Q: What does HISS give for a (110)-oriented surface of monoclinic RbLiZnO2 [#12] (12.7 Å film)?
A: The calculated E_gap is 3.53 eV.

Task: estimate the DFT-r2SCAN result for a (001) film of La2SnO (about 9 Å thick (on the ordered crystal's own axes)) (remark: doubtful).
Answer: WF 3.17 eV

Q: What does r²SCAN+SOC give for a neutral Au-on-Zn antisite in RuAuZn2 [P4/mmm] (32-atom cell)?
A: The density of states within about 0.4 eV of the Fermi energy is 0.405 states/eV per atom.

Task: estimate the DFT-HSE06 result for a neutral Se vacancy (site 1 of 7) in Cd6Zn2SSe7 [P3m1] (48-atom cell).
Answer: calculated largest energy gap near the Fermi level 1.348 eV and calculated energy gap between occupied and unoccupied states 1.348 eV

Task: estimate the evGW@r²SCAN result for triclinic Ga2AlIn3N6 [#1].
Answer: calculated E_gap 1.67 eV

Q: What does DFT (LDA) give for a neutral chlorine-site vacancy in matlockite-type CaFCl (under +1.2% of biaxial strain in the (001) plane, 24-atom cell, from the pure elements) (remark: doubtful: it includes the strain energy of another functional's geometry)?
A: The E_form is 5.13 eV.

Q: What does DFT-PBEsol give for triclinic Hg2OCl [#2]?
A: The calculated largest energy gap near the Fermi level is 1.751 eV and the calculated energy gap between occupied and unoccupied states is 1.751 eV.

Task: estimate the DFT-r2SCAN result for the (100) surface of Ni4GeSi [Pmn21] (7.5 Å film) (remark: doubtful: it includes the strain energy of another functional's geometry).
Answer: specific surface energy 1.87 J m-2

Task: estimate the DFT-HSE06 result for wurtz-kesterite Li2CoSnS4.
Answer: calculated largest energy gap near the Fermi level 3.006 eV, calculated energy gap between occupied and unoccupied states 3.006 eV and maximum local spin moment 2.592 Bohr magnetons
Measurements on Li2CoSnS4 (Pc) find a band gap of 2.42 eV (monoclinic).

Task: estimate the DFT-HSE06 result for arsenic substituting for silicon in orthorhombic HfPdSi [#62] (1 in 8) (remark: doubtful: it includes the strain energy of another functional's geometry).
Answer: substitution energy E_sub 0.03 eV

Task: estimate the DFT-r2SCAN result for monoclinic LaAlO3 [#11].
Answer: mean atomic volume 14.1 Å^3/atom
Experiment gives LaAlO3 (Pm-3m) a volume of 11.11 Å³/atom (diffraction).

Task: estimate the DFT-PBEsol result for Cd substituting for Ga in Hf4ZnGa [P4/mcc] (1 in 4).
Answer: substitution energy E_sub 1.82 eV

Q: What does rev-vdW-DF2 give for Cd substituting for Pd (next to 6 Al and 7 Pd) in Pd5Al3 [Pbam] (1 in 20) (remark: doubtful: it includes the strain energy of another functional's geometry)?
A: The substitution energy E_sub is 1.80 eV.

Task: estimate the vdW-DF-C09 result for zinc substituting for gold (site 1 of 3) in orthorhombic Y4Au3Al [#25] (1 in 12) (remark: doubtful: it includes the strain energy of another functional's geometry).
Answer: substitution energy E_sub 0.99 eV

Task: estimate the DFT-HSE06 result for a neutral chromium-site vacancy in trigonal Ta3CrAl2C2 [#156] (32-atom cell).
Answer: density of states within about 0.4 eV of the Fermi energy 0.252 states/eV per atom

Task: estimate the MACE-MPA-0 (machine-learned potential) result for trigonal BaSr4Nb4O15 [#156] (remark: doubtful: the cell and its end members may not have kept one structure).
Answer: mixing enthalpy with respect to P-3m1 Ba5Nb4O15 and P-3m1 Sr5Nb4O15 0.865 meV per atom